First-principles data

KInSbH [R3m], neutral antimony-site vacancy (V_Sb), 52-atom cell | DFT (PBEsol) (remark: doubtful) | net spin moment of the cell 0.480 μB | largest spin moment on one atom 0.009 μB
Co3Ni [I4/mmm] | EAM (force field) (remark: without LO-TO splitting) | highest zone-center phonon frequency 316 cm⁻¹
ZrCuGa [F-43m], neutral zirconium antisite on the gallium site (Zr_Ga), 48-atom cell, from the pure elements | r2SCAN+SOC | formation energy 4.09 eV
SrBi2O4 [C2/m], zirconium substituting for bismuth (Zr_Bi) (site 2 of 2), 1 in 8 | vdW-DF-cx (remark: doubtful: differences from other cells or methods may come from unequal k-meshes, smearings or other settings) | largest spin moment on one atom 0.310 μB
(100) Ti4VIr3 surface [I4/mmm], 4.3 Å film | HSE06 hybrid DFT | net magnetic moment 0.26 μB per atom
SrAlNbO5 [C2/c], tin substituting for niobium (Sn_Nb), 1 in 4 | r2SCAN meta-GGA | net spin moment of the cell 1 μB | largest spin moment on one atom 0.117 μB
Hf5CuSb3 [P63/mcm], neutral hafnium-site vacancy (V_Hf) (7-fold site), 36-atom cell | HSE06 hybrid DFT | density of states within about 0.4 eV of the Fermi level 0.451 states/eV per atom
B3 AlP | HSE06 hybrid DFT | computed band gap 2.30 eV [measured: band gap = 2.41 eV (zincblende, 298 K, indirect)]
MnCo2Al [P4/mmm], Si substituting for Al, 1 in 8 | r2SCAN meta-GGA | density of states within about 0.4 eV of the Fermi level 0.561 states/eV per atom | spin polarisation near the Fermi level 33.40 % | net spin moment of the cell 33.34 μB | largest spin moment on one atom 3.066 μB
Pd6AgSb [P4/mmm], cadmium substituting for silver (Cd_Ag), 1 in 4 | r2SCAN+SOC | density of states within about 0.4 eV of the Fermi level 0.716 states/eV per atom
SrCaI4 [P2/m] | rVV10 | hole mass (harmonic mean over directions) 0.624 m_e
YZrSb [I4/mmm] | r2SCAN meta-GGA | lattice constant a 4.276 Å | lattice constant c 16.66 Å [measured: a = 4.245 Å (powder X-ray diffraction)]
Ba2AuGa3Al4 [P-4m2], lanthanum substituting for barium (La_Ba), 1 in 8 | rMS-RPBEl (remark: doubtful: it includes the strain energy of another functional's geometry) | substitution energy -0.76 eV
CaGaBSnO6 [R3] | DFT (PBEsol) | bulk modulus 107 GPa
Hf2NbWC4 [C2/m] | DFT (PBEsol) | elastic Debye temperature 606.9 K
Y4SiGeTe2 [P2/m], bismuth substituting for tellurium (Bi_Te) (site 1 of 2), 1 in 8 | PET-OMAD-S (machine-learned potential) | substitution energy 1.65 eV
AgRh3Ni3Pt2 [Cm] | PET-OMat-S (machine-learned potential) | transverse speed of sound in a polycrystal 2.348 km/s | elastic Debye temperature 326.3 K
Ba2SrCaS4 [Cmmm] | r2SCAN meta-GGA (remark: doubtful) | mean electron effective mass 0.44 electron masses
BaVNiP2 [I-4m2] | HSE06 hybrid DFT | density of states within about 0.2 eV of the Fermi level 0.170 states/eV per atom | spin polarisation near the Fermi level 68.61 % | largest spin moment on one atom 1.510 μB
(110) In3NP2 surface [Cmc21], 3.8 Å film | r2SCAN meta-GGA | mean distance to the nearest neighbour 2.195 Å | distance between the film's outermost nuclei 2.937 Å | shortest distance between two atoms 2.049 Å
SrZnF4 [I41/a], (001) surface, 11.6 Å film | HSE06 hybrid DFT | computed band gap 7.22 eV
Ga2TeSe [P63mc], sheet, 2 layers | rev-vdW-DF2 | mean electron effective mass 0.13 electron masses
(110) Zr4FeCu3 surface [P4/mmm], 6.8 Å film | HSE06 hybrid DFT | density of states within about 0.2 eV of the Fermi level 0.548 states/eV per atom | spin polarisation near the Fermi level 15.32 % | largest spin moment on one atom 2.355 μB
CoPt2Ni3 [P-3m1] | DFT-LDA | density of states within about 0.2 eV of the Fermi level 1.440 states/eV per atom | spin polarisation near the Fermi level -72.74 % | largest spin moment on one atom 1.830 μB